r²SCAN run on Ruddlesden-Popper Sr3Fe2O6 in I4/mmm, (101) surface finished: E_surf = 0.91 J m⁻²
r²SCAN run on fergusonite LaNbO₄ in C2/c finished: volume per atom = 14.0 Å³/atom [experiment: volume 13.95 Å³/atom (diffraction)]
r2SCAN+U run on Gd2Ni(SO4)2(TeO3)2 in P-1 finished: decomposition energy (negative if stable) = -33 meV atom⁻¹
HSE run on orthorhombic Sr₂BN₂F in Pnma finished: calculated band gap = 3.78 eV
r2SCAN+rVV10 run on monoclinic AgBi₅Nb₄O₁₈ in Cm, (0 1 0)-oriented surface finished: E_surf = 0.98 J m⁻²
r²SCAN run on cubic V₃Zn₂N in P4₁32 finished: calculated band gap = 0.00 eV
r2SCAN, Reuss's bound at 300 K run on rhombohedral Li₄AgF₅ in R3̄m finished: B_R (300 K, r2SCAN) = 65.9 GPa
r²SCAN run on half-Heusler LiMgP in F4̄3m finished: density ρ = 1.92 g/cm3, decomposition energy (negative if stable) = -89 meV atom⁻¹, energy of cohesion = 3.13 eV/atom